Calculated properties

Formula & Symmetry & System & Functional & Remark & Result & experiment \\
\hline
HfRh3 & Pm-3m, #221 & - & DFT-r2SCAN & - & theoretical electronic band gap 0.0 eV & band gap 0 eV (Cu3Au type, a metal, no gap) \\
CsSc4S6 & C2/m, #12 & - & DFT-r2SCAN & - & surface energy of the most stable facet and termination 0.25 J/m² & - \\
In7Ga8SbP16 & C2 & no spin & r2SCANh & - & theoretical electronic band gap 0.8 eV & - \\
Ba12Ga3AlTe2O24 & Amm2, #38 & - & r2SCAN+rVV10 & - & ΔEf -2.7 eV per atom & - \\
orpiment (arsenic trisulfide) & P2_1/c, #14 & - & r2SCAN+rVV10 & - & cell volume per atom 24 Å³ per atom & volume 23.38 Å³/atom (diffraction) \\
Ru2VIn & Fm-3m, #225 & (211) surface & r2SCAN+rVV10 & - & surface energy σ 2.7 J/m² & - \\
Ga15RuN16 & Cm & - & DFT-HSE06 & - & theoretical electronic band gap 1.4 eV & - \\
Cs4CaIn2As4 & Pccm & - & DFT-r2SCAN & - & density 4.24 g cm⁻³; E_compound − E_competing phases 11 meV per atom; crystal binding energy relative to isolated atoms 2.64 eV per atom & - \\
MnAl2B & Cmcm, #63 & (010) surface, slab: large & DFT-r2SCAN & - & H adsorption energy (r2SCAN) -0.06 eV; N adsorption energy (r2SCAN) -1.79 eV; E_ads(H) − E_ads(N) (r2SCAN) 1.73 eV & - \\
GaAl4N5 & R3m & - & TASK & - & excess of the minimum direct energy gap over Eg (DFT, TASK functional) 0.00 eV & - \\
TaAu2 & Cmcm, #63 & (010) surface & DFT-r2SCAN & - & workfunction 4.8 eV & - \\
Sr3BrCl5 & C2/m & - & DFT-HSE06 & - & theoretical electronic band gap 6.3 eV & - \\
calcium gallate & Pna2_1, #33 & - & DFT-r2SCAN & - & hydrogenic donor ionization energy ED 57.0 meV; effective Bohr radius of a hydrogenic donor 11.2 Å; static dielectric constant for point-charge screening 11.4 & - \\
Cu2ZnSiSe2S2 & C2, #5 & (100) surface & DFT-r2SCAN & may be polar & surface energy σ 1.1 J/m² & - \\
CaFe2O4-type BaGd2O4 & - & interstitial H & DFT-r2SCAN & may include the filling of a band & binding energy (BE) of one additional H atom -2.09 eV & - \\
Ba6Al2TeO12 & Fmmm, #69 & - & r2SCAN+rVV10 & - & theoretical electronic band gap 3.0 eV & - \\
Ba2Ta2O7 & Immm, #71 & - & DFT-r2SCAN & - & net magnetization 0.0 μ_B/atom & - \\
Ge9Se16F4 & I-4, #82 & (100) surface & r2SCAN+rVV10 & - & semi-local DFT electron affinity (EA) 4.36 eV; depth of the valence band maximum below the vacuum level in semilocal DFT 6.35 eV & - \\
LaCo2Al9 & P6/mmm, #191 & (10-11) surface, spin-restricted & DFT-r2SCAN & - & surface energy σ 1.4 J/m² & - \\
SrCu2SiSe4 & C2, #5 & - & r2SCANh & - & ΔEf -0.9 eV per atom & - \\
AlGe2VO8 & Cmmm, #65 & - & DFT-HSE06 & - & theoretical direct gap Eg^dir 2.41 eV; theoretical band gap with SOC 2.27 eV & - \\
GaNb3O9 & Pmc2_1, #26 & - & DFT-HSE06 & - & theoretical direct gap Eg^dir 4.07 eV & - \\
VW2O6 & P4_2/mnm, #136 & (210) surface & DFT-r2SCAN & - & surface energy σ 1.4 J/m² & - \\
TiMnIrAl & I-4m2, #119 & - & DFT-r2SCAN & - & cell volume per atom 14 Å³ per atom & - \\
Ag3BiSe4 & C2/m, #12 & - & r2SCAN+rVV10 & with most of the surface rearranged & Wulff shape elongation 1.01; flatness of the equilibrium crystal habit 1.05; Wulff area fraction of the main facet family 17 %; Wulff-averaged surface energy 0.56 J/m²; 5 nm particle formation energy -0.091 eV per atom; sphericity of the equilibrium crystal shape 0.96 & - \\
CsLa(CO3)2 & C2/c, #15 & - & DFT-r2SCAN & - & density 4.12 g cm⁻³; E_compound − E_competing phases 7 meV per atom; crystal binding energy relative to isolated atoms 5.98 eV per atom & - \\
Zr5TaNi6 & Amm2, #38 & - & DFT-r2SCAN & - & ΔEf -0.4 eV per atom & - \\
Ga2Ti49O25 & P3m1, #156 & - & DFT-r2SCAN & - & cell volume per atom 12 Å³ per atom & - \\
Cs2Sn2O3 & R-3m, #166 & - & DFT-HSE06 & - & theoretical electronic band gap 1.7 eV & - \\
Zr3Te & P4_2/n, #86 & - & DFT-r2SCAN & - & bulk elastic modulus 113 GPa & - \\
PmTa25C26 & R-3, #148 & - & DFT-r2SCAN & 4f moments left out & net magnetization 0.0 μ_B/atom & - \\
silver molybdate & Pnma, #62 & (010) surface, slab: large & the study of adsorption in HSE06+D4 (starting from r2SCAN+rVV10's structures) & - & HSE06-D4 adsorption energy of H2O -0.63 eV & - \\